When Mg7S3Te4 [Imm2] is calculated with PBEsol, the volume is 28.1 Å³/atom.
We ran revTPSS on In₃AlN₃As [Pmm2] (remark: doubtful: it includes the strain energy of another functional's geometry) and found that its formation energy is -0.04 eV/atom.
We ran PBEsol on AgMg₃Zn₂ [Amm2] and found that its lowest optical phonon at the zone centre (negative if imaginary) is 80.08 cm⁻¹.
We ran HSE06+D3(BJ) on C2F6O3 [P-1] (at 3 GPa) (remark: without LO-TO splitting) and found that its highest zone-center phonon is 1340 cm-1.
When Na₂SnCl₆ (sodium hexachlorostannate) [P3̄1m] is calculated with r2SCAN+D3(BJ)-ATM, the static dielectric constant is 6.1.
When BaSrMg₂ [P4/mmm] is calculated with LDA, the density of states within about 0.4 eV of the Fermi level is 0.911 states/eV per atom.
We ran MACE-MPA-0 (machine-learned potential) on CaIn2SnO6 [R3] (-0.75% biaxial strain in the (10-10) plane) and found that its energy relative to the unstrained cell is 0.996 meV/atom and its mean in-plane stress, positive in tension is -1.582 GPa.
Measurements on unstrained Pt3In (Pm-3m) find a volume of 15.86 Å³/atom (diffraction). We ran HSE06 on L12 Pt3In [Pm-3m] (+2.4% uniaxial strain along [001]) and found that its volume is 16.2 Å³/atom.
We ran r2SCAN on SnSiO₄ [Cmmm] (-1.5% (001) biaxial strain) and found that its computed smallest direct gap is 3.261 eV.
We ran PET-OMat-S (machine-learned potential) on Mo₂PtNi [P4/mmm] (remark: without LO-TO splitting) and found that its highest zone-center phonon is 207 cm-1.
We ran rev-vdW-DF2 on HfNb₃Ta₄Ge₄ [Amm2] (remark: doubtful: it includes the strain energy of another functional's geometry) and found that its formation energy is -0.39 eV/atom.
When Pb₂Ge₃ [Imma] is calculated with HISS+SOC, the computed band gap is 0.00 eV.
We ran PET-OMAD-S (machine-learned potential) on Cu₃NbS₂Te₂ [Cmm2] and found that its shear modulus (Hill average) is 23.92 GPa, its Young's modulus (Hill average) is 59.79 GPa, its Poisson's ratio (Hill average) is 0.250, its longitudinal speed of sound in a polycrystal is 3.593 km/s, its transverse speed of sound in a polycrystal is 2.075 km/s and its elastic Debye temperature is 242.9 K.
When Ta₂HfSi₂C₅ [P3m1] is calculated with PET-MAD-S 1.6 (machine-learned potential), the volume is 12.9 Å³/atom.
Experiment gives Cu2O (Pn-3m) a band gap of 2.2 eV (direct). When Cu2O [Pn-3m] is calculated with r2SCAN, the computed band gap is 0.77 eV.
When BeZn₄SSe₄ [R3m] is calculated with PET-OMat-S (machine-learned potential), the elastic constant C44 is 27.70 GPa, the Poisson's ratio (Hill average) is 0.281, the longitudinal speed of sound in a polycrystal is 4.660 km/s, the transverse speed of sound in a polycrystal is 2.573 km/s and the elastic Debye temperature is 306.2 K.
We ran r2SCAN+SOC on CsNa₂SbSe₄ [I4̄2m] and found that its volume is 34.0 Å³/atom.
When AgIn₂AsSe₂ [I4̄m2] is calculated with MS0, the volume is 28.3 Å³/atom.
When Cs3Nb2BiO9 [P-3m1] is calculated with MACE-MPA-0 (machine-learned potential), the elastic constant C44 is 57.54 GPa, the Poisson's ratio (Hill average) is 0.120, the longitudinal speed of sound in a polycrystal is 4.600 km/s, the transverse speed of sound in a polycrystal is 3.022 km/s and the elastic Debye temperature is 392.4 K.
We ran PET-OMat-S (machine-learned potential) on LaRuGe₃ [I4mm] and found that its formation energy is -0.62 eV/atom.
When BaPd₂Au₄ [I4/mmm] is calculated with HSE12, the computed band gap is 0.00 eV.
We ran r2SCAN on PdPtSi₂ [Pmc2₁] and found that its density of states within about 0.2 eV of the Fermi level is 0.256 states/eV per atom.
When Ti₂CrN [P3̄m1] is calculated with r2SCAN, the volume is 12.8 Å³/atom.
When SrZrAs2O8 [C2/m] is calculated with BLYP (remark: doubtful), the hole mass (harmonic mean over directions) is 4.832 m_e.
When SrBi₂ZrO₆ [R3] is calculated with PBEsol (remark: doubtful), the hole mass (harmonic mean over directions) is 2.650 m_e.
When Hf₂VPt [P4/mmm] is calculated with rev-vdW-DF2, the formation energy is -0.55 eV/atom.
We ran HSE06+D3(BJ) on NS₂O [P1̄] (pressure: 6 GPa) and found that its lowest optical phonon at the zone centre (negative if imaginary) is 47.09 cm⁻¹.
We ran r2SCAN on HfZrGe₂O₈ [I4̄m2] (+0.8% (100) biaxial strain) and found that its volume is 11.8 Å³/atom.
When TiGe [Cmcm] (in the ZrGe lattice) is calculated with r2SCAN (remark: without LO-TO splitting), the highest zone-center phonon is 243 cm-1.
We ran HSE06 on AlB2-type ScZn₂ and found that its density of states within about 0.4 eV of the Fermi level is 0.483 states/eV per atom.
When BaTiP₂O₈ [P3̄m1] is calculated with PBEsol, the electron effective mass is 1.11 m_e.
We ran r2SCAN on CaLa2Cu [P4/mmm] and found that its density of states within about 0.2 eV of the Fermi level is 1.014 states/eV per atom, its Drude plasma energy (mean over directions) is 3.180 eV, its Drude plasma energy (in the basal plane) is 3.398 eV, its Drude plasma energy (along c) is 2.690 eV, its resistivity times mean free path, ρλ (mean over directions) is 20.00 10⁻¹⁶ Ω m² and its resistivity times mean free path, ρλ (in the basal plane) is 17.73 10⁻¹⁶ Ω m².